When Y2C3N6 (C2/m) is calculated with r2SCAN meta-GGA, the a is 14.29 Å, the cell length b is 3.775 Å, the cell length c is 5.224 Å, the density ρ is 3.529 g/cm^3, the mean NN distance is 1.426 Å and the conventional unit cell angle β is 95.91 deg. When PbGe$_{3}$Se$_{2}$Te$_{2}$ (#8) is calculated with DFT (PBEsol) (remark: doubtful), the a is 13.98 Å. We ran HSE06 hybrid DFT on KLiSnS2 (C2/m) (at 3 GPa) and found that its a is 14.45 Å, its cell length b is 3.892 Å, its cell length c is 8.541 Å, its density ρ is 3.224 g/cm^3, its mean NN distance is 2.511 Å and its shortest K nearest-neighbour distance is 3.043 Å. We ran rVV10 on PN$_{2}$F$_{5}$ (#1) (at 3 gigapascals) (remark: doubtful) and found that its a is 4.433 Å, its cell length b is 4.672 Å, its cell length c is 5.197 Å and its relative volume change is -17.64 %. We ran r2SCAN meta-GGA on BeZn2CdSeTe3 (Pm) (at 8 GPa) and found that its a is 7.095 Å, its cell length b is 4.043 Å, its cell length c is 7.128 Å, its density ρ is 6.167 g/cm^3, its mean NN distance is 2.397 Å and its shortest Be nearest-neighbour distance is 2.335 Å. We ran r2SCAN meta-GGA on VPd2Zn (Cmmm) and found that its a is 3.881 Å, its cell length b is 3.893 Å, its cell length c is 7.363 Å, its density ρ is 9.828 g/cm^3, its mean NN distance is 2.669 Å and its average distance from Zn to its 12 nearest neighbors is 2.693 Å. When LiScS$_{2}$ (#164) is calculated with r2SCAN meta-GGA, the a is 3.654 Å, the cell length c is 6.235 Å, the density ρ is 2.672 g/cm^3 and the mean NN distance is 2.604 Å. When MoZn (P21/m) is calculated with r2SCAN meta-GGA, the a is 2.709 Å, the cell length b is 4.331 Å, the cell length c is 5.056 Å, the density ρ is 9.098 g/cm^3, the mean NN distance is 2.552 Å and the conventional unit cell angle β is 96.87 deg. We ran HSE06+D3 on SBr (#41) (at 2 gigapascals) and found that its a is 13.41 Å, its cell length b is 6.448 Å, its cell length c is 4.939 Å, its density ρ is 3.482 g/cm^3, its mean NN distance is 2.079 Å and its shortest Br nearest-neighbour distance is 2.231 Å. Experimentally, SBr (Aea2) has a = 13.49, b = 6.788, c = 5.245 Å (diffraction, on the paper's own axes). We ran r2SCAN meta-GGA on chromium disilicide (#70) and found that its a is 4.349 Å, its cell length b is 7.586 Å, its cell length c is 8.412 Å, its density ρ is 5.178 g/cm^3, its mean NN distance is 2.449 Å and its average distance from Cr to its 10 nearest neighbors is 2.491 Å. Experiment gives CrSi2 (C40, P6222) a density of 4910 kg/m³. When NaBaAgSnS$_{4}$ (#82) is calculated with r2SCAN meta-GGA, the a is 7.122 Å, the cell length c is 8.153 Å, the density ρ is 4.137 g/cm^3, the mean NN distance is 2.585 Å and the average distance from S to its 3 nearest neighbors is 2.576 Å. We ran r2SCAN meta-GGA on CdHg$_{3}$SeTe$_{3}$ (#160) and found that its a is 9.144 Å, its cell length c is 11.23 Å, its density ρ is 7.205 g/cm^3, its mean NN distance is 2.749 Å and its average distance from Hg to its 4 nearest neighbors is 2.807 Å.